First-principles data

crystal; symmetry; system; method; theoretical band gap [eV]; experimental value
VTa3S10; Amm2; -; hybrid DFT (HSE06); 1.02; -
ScGaCu2O4; P-3m1; -; GW (G0W0 from PBE); 2.21; -
Cu7AgO4; R-3m; -; DFT-PBE; 0.32; -
SnZrBa2S6; P4/mmm; -; DFT-PBEsol; 0.00; -
TaBaO3; Pm-3m; +2% biaxial strain in the (111) plane, other dimensions held; DFT-PBEsol; 0.00; -
zinc-blende SiGe; F-43m; -; GW (G0W0 from PBE); 1.04; Si0.5Ge0.5 (alloy, amorphous): optical gap 1.43 eV (film, hydrogenated a-Si,Ge:H, about 50 at.% Ge, magnetron sputtered, Tauc plot)
ordered MnSe0.5Te0.5; P-6m2; -1.6% biaxial strain in the (0001) plane; DFT (r2SCAN); 0.43; MnSe0.5Te0.5 (alloy, P63mc): band gap 2.7 eV (film, UV-visible optical transmission)
ordered Sc0.5Al0.5N; P-3m1; -; GW (G0W0 from PBEsol); 1.35; -
Ag2WZrS4; P3m1; at 1.5 GPa; r2SCAN+rVV10; 0.00; -
AlGa2LuS6; R3; -; HSE06@PBE; 2.01; -
cubic perovskite CaSnO3; Pm-3m; -; HSE06@PBE; 3.10; CaSnO3 (Pnma): band gap 4.6 eV (powder, diffuse reflectance)
FeSi2; P4/mmm; +1.5% uniaxial strain along [100]; rVV10; 0.00; unstrained FeSi2 (β, Cmce): band gap 0.85 eV (direct)
Ru2Zr; P63/mmc; -; DFT-PBEsol; 0.00; band gap 0 eV (C14, a metal, no gap)
ordered Mg0.5Zn0.5O; C2/m; -; HSE06@PBE; 3.97; Mg0.5Zn0.5O (alloy): band gap 4.5 eV (film)
GaAlN2; Cm; -; HSE06@PBE; 4.05; -
LiAuS; Fddd; -; HSE06@PBE; 2.13; -
HfSe2; -; sheet, +2.4% uniaxial strain in its plane, at right angles to a shortest lattice vector; HSE06@PBE; 1.25; -
BiLiCl4; -; freestanding sheet, +0.75% biaxial strain in its plane; DFT-PBEsol; 2.79; -
barium vanadium trisulfide; P63/mmc; on the lattice of BaHfS3; DFT (r2SCAN); 0.00; -
Al4Ti8CN3; P-3m1; -; DFT-PBE; 0.00; -
zirconium(IV) oxide; Pca21; -; DFT (r2SCAN); 4.37; ZrO2 (P21/c): band gap 5.3 eV
InCrO3; R3c; +2% biaxial strain in the (10-10) plane; hybrid DFT (HSE06); 3.36; -
rock-salt LiCl; Fm-3m; +2% biaxial strain in the (001) plane, other dimensions held; DFT (r2SCAN); 7.21; unstrained LiCl (Fm-3m): band gap 9.4 eV
delafossite copper tantalum nitride; -; +1.6% biaxial strain in the (10-10) plane; RPBE+U; 0.79; unstrained CuTaN2 (delafossite, R-3m): band gap 1.5 eV (powder, diffuse reflectance)
Al5GaP6; Cm; -; PBE0@PBE; 2.88; -
Al2GaInN4; P3m1; -; HSE03; 2.06; -
IrPtSi2; Pmn21; +2% biaxial strain in the (001) plane; DFT-PBEsol; 0.00; -
scandium orthotantalate; Pc; -; DFT-PBE; 3.04; -
lead(II) zirconate; Amm2; -; DFT (LDA); 2.55; -
lithium fluoride; -; -; GW (G0W0 from PBE); 13.14; band gap 13.6 eV (direct)
indium monophosphide; -; +1% biaxial strain in the (001) plane; HSE06@PBE; 0.95; unstrained InP (F-43m): band gap 1.35 eV (300 K)
Se3O4; Pmmm; -; DFT (r2SCAN); 0.00; -